Computed values

crystal, symmetry, system, functional, calculated electronic band gap [eV], measured
ordered Ga0.5Al0.5N(010) slab, "Cm, No. 8", t_film = 4.8 Å, HSE06@PBE, 2.74, -
CdCl2, R-3m, "sheet, 2 layers", LDA (VWN), 3.50, "bulk CdCl2 (R-3m): band gap = 6.4 eV (single crystal, near-normal-incidence reflectance)"
Al2MgO4 spinel, "Fd-3m, No. 227", -, HSE06+D3(BJ), 7.42, -
RbCs3Br2I2(10-10) slab, "R-3m, No. 166", t_film = 4.5 Å, PBE, 0.46, -
Mo3Se2S4, "P1, No. 1", "two-dimensional crystal, 1-layer slab", GLLB-SC, 2.31, -
InGa2Al3Sb6, C2, "(100) surface, 13.3 Å film", LDA, 0.70, -
tetragonal TiSrO3, -, -, HSE03, 3.20, "band gap = 3.2 eV (single crystal, 4.2 K, spectroscopic ellipsometry)"
TiZrSrBaO6, "F-43m, No. 216", -, WC, 2.46, -
CdSb(001) slab, "Pbca, No. 61", t_film = 8.5 Å, PBEsol, 0.66, bulk CdSb (Pbca): band gap = 0.46 eV (298 K)
Cd2ZnMg3S3Se3, "P31m, No. 157", -, HSEsol, 2.55, -
AgCl, -, "film, in (110) orientation,, about 10 Å thick, with gold in place of the outermost silver", PBE+D3(BJ), 0.00, -
Sc2O3, -, "film, in (0001) orientation,, about 7 Å thick, with selenium in place of the outermost oxygen", PBEsol, 0.00, -